Calculated properties

MnCu3 [Cmmm] by PBEsol (remark: not the ground state) → lattice constant a 5.165 Å, lattice constant b 7.152 Å, lattice constant c 2.585 Å, density 8.542 g/cm³, mean distance to the nearest neighbour 2.556 Å, shortest distance from Cu to its first shell of neighbours 2.556 Å
MnCoB2 [Pmn21], +2.4% uniaxial strain along [001] by PBE → lattice constant a 3.006 Å, lattice constant b 5.261 Å, lattice constant c 4.108 Å, density 6.926 g/cm³, mean distance to the nearest neighbour 1.970 Å, shortest distance from B to its first shell of neighbours 1.818 Å
quartz-type gallium(III) phosphate, (0001)-plane biaxial strain: -1% by PBE → lattice constant a 4.960 Å, lattice constant c 11.31 Å, density 3.404 g/cm³, mean distance to the nearest neighbour 1.595 Å, shortest distance from Ga to its first shell of neighbours 1.838 Å, longest distance from Ga to its first shell of neighbours 1.848 Å [experiment: unstrained GaPO4 (P3121): a = 4.903, c = 11.051 Å (291 K, powder X-ray diffraction); unstrained GaPO4 (α-quartz homeotype, P3121): density = 3.57 g/cm³ (single crystal, 298 K)]
Sr2ZrNbO6 (strontium zirconium niobium oxide) [P4/mmm], pressure: 6 GPa by PBE → lattice constant a 4.070 Å, lattice constant c 8.146 Å, density 5.604 g/cm³, mean distance to the nearest neighbour 2.189 Å, shortest distance from Sr to its first shell of neighbours 2.865 Å, longest distance from Sr to its first shell of neighbours 2.893 Å
intermetallic MgCu6Zn [P4/mmm], (110)-plane biaxial strain: +0.8% by r2SCAN → lattice constant a 3.688 Å, lattice constant c 7.393 Å, density 7.777 g/cm³, mean distance to the nearest neighbour 2.573 Å, shortest distance from Cu to its first shell of neighbours 2.568 Å, longest distance from Cu to its first shell of neighbours 2.655 Å
Mn5SbO12 [C2/m], (001)-plane biaxial strain: +3.6% by PBE+D3(BJ) → lattice constant a 5.281 Å, lattice constant b 9.148 Å, lattice constant c 8.947 Å, density 4.611 g/cm³, mean distance to the nearest neighbour 1.972 Å, shortest distance from O to its first shell of neighbours 1.961 Å
Sn2GeSiO8 [Pm], (001)-plane biaxial strain: +3% by PBEsol → lattice constant a 4.639 Å, lattice constant b 3.106 Å, lattice constant c 8.854 Å, density 6.067 g/cm³, mean distance to the nearest neighbour 1.910 Å, shortest distance from Si to its first shell of neighbours 1.751 Å
Ti3CN2 [C2/c] by r2SCAN → lattice constant a 5.235 Å, lattice constant b 9.051 Å, lattice constant c 5.232 Å, density 5.223 g/cm³, mean distance to the nearest neighbour 2.118 Å, β of the conventional cell 109.6 °
CdTeMoO6, nanosheet by r2SCAN → lattice constant a 5.278 Å, mean distance to the nearest neighbour 1.864 Å, height between the outermost atoms 7.816 Å
potassium chlorostannate [P21/c] by r2SCAN → lattice constant a 7.063 Å, lattice constant b 7.217 Å, lattice constant c 12.19 Å, density 2.670 g/cm³, mean distance to the nearest neighbour 2.614 Å, β of the conventional cell 124.9 ° [experiment: a = 6.983, b = 7.012 Å (40 K, neutron powder diffraction, on the paper's own axes); K2SnCl6 (cubic I1_1, Fm-3m): density = 2.7 g/cm³]
TaNb2N3 (tantalum niobium nitride) [Pmn21], (001)-plane biaxial strain: -0.8% by r2SCAN → lattice constant a 2.925 Å, lattice constant b 8.574 Å, lattice constant c 5.131 Å, density 10.55 g/cm³, mean distance to the nearest neighbour 2.214 Å, shortest distance from Nb to its first shell of neighbours 2.217 Å
WMoTe4 (tungsten molybdenum telluride), nanosheet by PBEsol → lattice constant a 3.494 Å, lattice constant b 6.052 Å, mean distance to the nearest neighbour 2.706 Å, height between the outermost atoms 3.613 Å, shortest distance from W to its first shell of neighbours 2.709 Å, longest distance from W to its first shell of neighbours 2.711 Å
AlB3N4 [C2/m], (001)-plane biaxial strain: -0.5% by rVV10 → lattice constant a 9.089 Å, lattice constant b 5.243 Å, mean distance to the nearest neighbour 1.501 Å, shortest distance from N to its first shell of neighbours 1.442 Å, longest distance from N to its first shell of neighbours 1.551 Å
Hf3VS8 (hafnium vanadium sulfide) [P-3m1], (0001)-plane biaxial strain: +2% by rVV10 → lattice constant a 3.670 Å, lattice constant c 22.80 Å, density 5.263 g/cm³, mean distance to the nearest neighbour 2.545 Å, shortest distance from Hf to its first shell of neighbours 2.569 Å, longest distance from Hf to its first shell of neighbours 2.570 Å
intermetallic Mn2PdZn [P4/mmm], (001)-plane biaxial strain: +1.2% by PBE (remark: not the ground state) → lattice constant a 3.159 Å, lattice constant c 5.922 Å, density 7.914 g/cm³, mean distance to the nearest neighbour 2.672 Å, shortest distance from Pd to its first shell of neighbours 2.695 Å, longest distance from Pd to its first shell of neighbours 3.159 Å
intermetallic Ag3CuNi2Sn2 [Pm] by PBEsol → lattice constant a 6.664 Å, lattice constant b 4.257 Å, lattice constant c 8.745 Å, density 9.934 g/cm³, mean distance to the nearest neighbour 2.626 Å, β of the conventional cell 90.79 °
8H-carborundum [P63mc], +0.75% uniaxial strain parallel to [11-20] by PBE → lattice constant a 3.098 Å, lattice constant c 20.23 Å, density 3.154 g/cm³, mean distance to the nearest neighbour 1.896 Å, shortest distance from Si to its first shell of neighbours 1.895 Å, longest distance from Si to its first shell of neighbours 1.904 Å [experiment: unstrained SiC (4-layer polytype, P63mc): density = 3.18 g/cm³ (ceramic, sintered, mixed 4H/6H, powder with 0.38 wt% O); unstrained SiC (8H, P63mc): a = 3.078, c = 20.108 Å]
intermetallic Mg13Tm2Ni4Pb4 [I-42m] by PBE → lattice constant a 10.02 Å, lattice constant c 10.04 Å
intermetallic Ru2NiAl3 [Cmmm] by PBEsol → lattice constant a 4.100 Å, lattice constant b 12.34 Å, lattice constant c 3.019 Å, density 7.435 g/cm³, mean distance to the nearest neighbour 2.520 Å, shortest distance from Ru to its first shell of neighbours 2.493 Å
gamma-lithium aluminium oxide, (001)-plane biaxial strain: +1.6% by PBEsol → lattice constant a 5.256 Å, lattice constant c 6.186 Å, density 2.562 g/cm³, mean distance to the nearest neighbour 1.813 Å, shortest distance from Li to its first shell of neighbours 1.949 Å, longest distance from Li to its first shell of neighbours 2.067 Å [experiment: unstrained LiAlO2 (γ, P41212): density = 2.55 g/cm³; unstrained LiAlO2 (γ-NaAlO2 type, P41212): a = 5.181, c = 6.309 Å]
yttrium orthoniobate [P-4m2] by PBEsol → lattice constant a 3.555 Å, lattice constant c 5.347 Å, density 6.041 g/cm³, mean distance to the nearest neighbour 2.088 Å [experiment: YNbO4 (β-fergusonite, C2/c): density = 5.57 g/cm³ (calculated from cell)]
CuMnSe2O6 [P21/c] by PBE+U → lattice constant a 5.318 Å, lattice constant b 6.163 Å, lattice constant c 9.127 Å, β of the conventional cell 123.0 °
intermetallic NiAl7 [I4/mmm], (001)-plane biaxial strain: +1.2% by PBEsol → lattice constant a 3.968 Å, lattice constant c 15.49 Å, density 3.371 g/cm³, mean distance to the nearest neighbour 2.708 Å, shortest distance from Ni to its first shell of neighbours 2.675 Å, longest distance from Ni to its first shell of neighbours 2.806 Å
Mn4InFeO7 [P63/mmc] by PBE+U → lattice constant a 3.441 Å, lattice constant c 34.02 Å
RuCo2NiSi8 (ruthenium cobalt nickel silicide) [C2/m], pressure: 12 GPa by PBE → lattice constant a 12.59 Å, lattice constant b 3.737 Å, lattice constant c 6.566 Å, density 5.475 g/cm³, mean distance to the nearest neighbour 2.279 Å, shortest distance from Ni to its first shell of neighbours 2.289 Å
BaCuNiAs2 (barium copper nickel arsenide) [I-4m2] by PBE → lattice constant a 4.212 Å, lattice constant c 11.74 Å, density 6.531 g/cm³, mean distance to the nearest neighbour 2.628 Å
NbWMo2S8 (niobium tungsten molybdenum sulfide) [Imm2], (010)-plane biaxial strain: +1% by r2SCAN+D3(BJ) → lattice constant a 3.244 Å, lattice constant b 24.36 Å, lattice constant c 5.626 Å, density 5.416 g/cm³, mean distance to the nearest neighbour 2.416 Å, shortest distance from S to its first shell of neighbours 2.404 Å
silver chromium disulfide [R3m], NM calculation by PBEsol → lattice constant a 3.059 Å, lattice constant c 22.75 Å, density 6.053 g/cm³, mean distance to the nearest neighbour 2.326 Å [experiment: AgCrS2 (rhombohedral, R3m): a = 3.498, c = 20.537 Å (300 K, hexagonal setting, neutron powder diffraction)]
GaAlAs2 (gallium aluminum arsenide) [C222] by PBE → lattice constant a 5.750 Å, lattice constant b 17.26 Å, lattice constant c 5.752 Å, density 4.303 g/cm³, mean distance to the nearest neighbour 2.487 Å, shortest distance from As to its first shell of neighbours 2.483 Å
HfVPtSe6 [P3m1], +1% biaxial strain in the (11-20) plane by PBE+D3(BJ) → lattice constant a 3.667 Å, lattice constant c 16.90 Å, density 7.642 g/cm³, mean distance to the nearest neighbour 2.565 Å, shortest distance from V to its first shell of neighbours 2.531 Å, longest distance from V to its first shell of neighbours 2.562 Å
Ge3Si3N8 [R3], -3.6% uniaxial strain parallel to [0001] by PBEsol → lattice constant a 9.443 Å, lattice constant c 5.549 Å, density 4.815 g/cm³, mean distance to the nearest neighbour 1.756 Å, shortest distance from Ge to its first shell of neighbours 1.808 Å, longest distance from Ge to its first shell of neighbours 1.839 Å
Cu2InAlO4 (copper indium aluminum oxide) [C2/m] by PBE → lattice constant a 11.65 Å, lattice constant b 3.097 Å, lattice constant c 5.490 Å, density 5.640 g/cm³, mean distance to the nearest neighbour 1.912 Å, β of the conventional cell 98.23 °